Formula; Space group; System; Functional; Remark; Result; experiment
trigonal Ag2PbS2; P-3m1, #164; -; PBEsol; -; incompressibility 71 GPa; -
monoclinic ordered Sn0.25Ge0.75S; Pm, #6; (001)-plane biaxial strain: +2.4%, cell clamped out of plane; rVV10; without LO-TO splitting; highest phonon wavenumber at q = 0 (without LO–TO splitting) 303 1/cm; -
trigonal CdMg2Pd9; P-3m1, #164; -; SevenNet-0 (machine-learned potential); -; enthalpy of formation -0.41 eV per atom; -
rhombohedral AlO3Sb; R3m, #160; -; HSE06; -; volume 11.4 Å^3/atom; -
fluorite-type PtSn2; Fm-3m, #225; -; HSEsol; -; volume 21.9 Å^3/atom; volume 22.25 Å³/atom (diffraction)
orthorhombic As4Mg3Na2Rb2Zn; Fmm2, #42; -; rev-vdW-DF2; doubtful: it includes the strain energy of another functional's geometry; enthalpy of formation -0.55 eV per atom; -
TaVPd2Al2; P-4m2; -; SCAN; -; volume 17.1 Å^3/atom; -
Sr2ScNbO6; C2/m; -; r²SCAN; doubtful; average electron effective mass 0.75 m0; -
monoclinic Au8BaCaSr2; C2/m, #12; -; PET-OMat-S (machine-learned potential); -; Θ_D (elastic) 124.8 K; -
trigonal Hg4Se5TeZn2; P3m1, #156; -; r²SCAN; -; "lattice parameter along the a axis 4.275 Å; c lattice constant 21.36 Å; density 7.152 g/cm3; average nearest-neighbor distance 2.593 Å; min. Te–1NN distance 2.656 Å; longest Te–neighbour distance in the first coordination sphere 2.779 Å"; -
monoclinic AgGaSTe; Cc, #9; -; r²SCAN; -; volume 25.8 Å^3/atom; -
hexagonal CN2O2Y2; P63/mmc, #194; -; r²SCAN; doubtful: two programs disagree under PBEsol; κ_L along the c axis at room temperature 4.616 W/mK; -
orthorhombic N2NbV; Pmm2, #25; 3/3 SL; AM05; -; D(E) averaged from about 0.4 eV below to about 0.4 eV above E_F 0.190 states/eV per atom; -
rhombohedral Ba2FN; R-3m, #166; (0001)-plane biaxial strain: +2.4%, cell clamped out of plane; PBEsol; without LO-TO splitting; highest phonon wavenumber at q = 0 (without LO–TO splitting) 364 1/cm; -
tetragonal AuPd2Zn3; P4/mmm, #123; biaxially strained by +1% in the (001) plane; HSE06; -; volume 14.8 Å^3/atom; -
NbMoPd; P4/nmm; -2% biaxial strain in the (001) plane; HSE06; -; volume 15.8 Å^3/atom; -